Zn8S7Se [No. 6], under uniaxial strain of +3% in the [010] direction, other dimensions fixed by PBE -> computed smallest valence-to-conduction band gap at the same k-point 1.718 eV
In3AlN4 [Pm], +0.75% biaxial strain in the (100) plane by r2SCAN -> average volume per atom 14.3 Å³ per atom
Cs2FeGaS4 [C2], +3% biaxial strain in the (001) plane, other dimensions held by LDA -> magnetic moment 0.00 μ_B/atom
FePb2TaO6 [No. 12] by LDA -> maximum spin magnetic moment on a single atom 3.940 μ_B [lab value: FePb2TaO6 (alloy, R3m): ordered moment = 3.08 μB (for Fe, 10 K, neutron powder diffraction)]
Ti3TaNb4Ru8 [No. 99], +0.5% equibiaxial strain in (100) by PET-OMat-S (machine-learned potential) -> average volume per atom 15.6 Å³ per atom
LaPbAlTiO6 [F-43m], +1% uniaxial strain along [001] by MACE-MPA-0+D3(BJ) (machine-learned potential) -> average volume per atom 11.6 Å³ per atom
B2 AuTi [Pm-3m] by PBEsol -> D(E) averaged from about 0.2 eV below to about 0.2 eV above EF 1.379 states/eV per atom, average Fermi velocity 2.698 10⁵ m/s, spin polarization around the Fermi energy 24.12 %, maximum spin magnetic moment on a single atom 0.458 μ_B [lab value: AuTi (orthorhombic Pmma): ordered moment = 0.15 μB (for Ti, neutron diffraction)]
HfZrS4, 2D sheet, uniaxial strain of +1.6% parallel to the shortest primitive vector by MACE-MPA-0 (machine-learned potential) (remark: without LO-TO splitting) -> highest Γ-point phonon frequency 310 cm^-1